Calculated properties

We ran DFT-PBE on a neutral Zr vacancy defect (VZr) (4-fold site) in HfZr2TiO8 (space group I-4, tetragonal) (simulation box of 24 atoms) and found that its mean outward shift of the defect site's first shell of neighbours is 0.309 Å and its largest shift of a host atom is 0.393 Å.

We ran DFT (r2SCAN) on a 2D sheet of ZrSn2S6 and found that its ionization potential is 6.99 eV.

We ran PET-OMat-S+D3(BJ) (machine-learned potential) on a neutral Cs vacancy defect (VCs) (next to 2 Br, 4 Cl, 4 Cs, 2 I and 2 Rb) in Cs3Rb3Cl3IBr2 (space group Cmm2, orthorhombic) (pure-element reservoirs, 36-atom supercell) and found that its formation energy is 3.05 eV.

We ran DFT-PBE on a neutral interstitial Cu atom (Cu_i) in NaSb3F10 (space group P63, hexagonal) (simulation box of 28 atoms) and found that its largest shift of a host atom is 0.866 Å.

We ran SevenNet-l3i5+D3(BJ) (machine-learned potential) on BiSbSeTe2 (space group R3m, rhombohedral) and found that its volume is 30.6 Å³/atom.

We ran DFT-PBEsol on the In2AlP2Sb (010) surface (space group Imm2, orthorhombic) (6.3 Å slab) and found that its surface energy is 0.70 J/m2.

We ran HSEsol on In on the Ge site (InGe) in GeSi2O6 (space group C2, monoclinic) (1 in every 4 substituted) and found that its calculated widest gap near the Fermi level is 5.489 eV, its calculated gap between filled and empty levels is 0.000 eV, its net spin moment of the cell is 1 μB and its largest spin moment on one atom is 0.174 μB.

When a sheet of Bi2Te2Se (under -1% of biaxial strain in its plane) is calculated with DFT-PBEsol, the calculated widest gap near the Fermi level is 0.879 eV and the calculated gap between filled and empty levels is 0.879 eV.

We ran rSCAN on Ge on the Sb site (GeSb) (site 2 of 2) in Ga3As2Sb (space group P3m1, trigonal) (1 in every 6 substituted) and found that its calculated gap between filled and empty levels is 0.000 eV.

Experiment gives Ta2O5 (Pmmm) a volume of 12.73 Å³/atom (diffraction). We ran SevenNet-l3i5 (machine-learned potential) on Ta2O5 (space group Pmmn, orthorhombic) and found that its volume is 14.2 Å³/atom.

When La2Zn6SnGe2 (space group Amm2, orthorhombic) is calculated with vdW-DF2, the volume is 22.5 Å³/atom.

When Sn on the In site (SnIn) in InF3 (space group R-3c, rhombohedral) (1 in every 8 substituted) is calculated with PBEsol+D3 (remark: doubtful: it includes the strain energy of another functional's geometry), the substitution energy is 1.16 eV.

When Bi2Sb2Se3Te3 (space group Cm, monoclinic) is calculated with PBE+D3(BJ), the volume is 29.8 Å³/atom.

We ran DFT-PBE on the (100) surface of TaWGe2Si2 (space group C2/m) (12.3 Å film) and found that its work function is 4.24 eV.

We ran DFT-PBE on the (110) surface of Y2Sc2InN5 (space group I4/mmm) (4.8 Å film) and found that its surface energy is 0.86 J/m2.

When a 2D sheet of SnReS4 is calculated with hybrid DFT (HSE06) (remark: doubtful), the work function is 5.76 eV.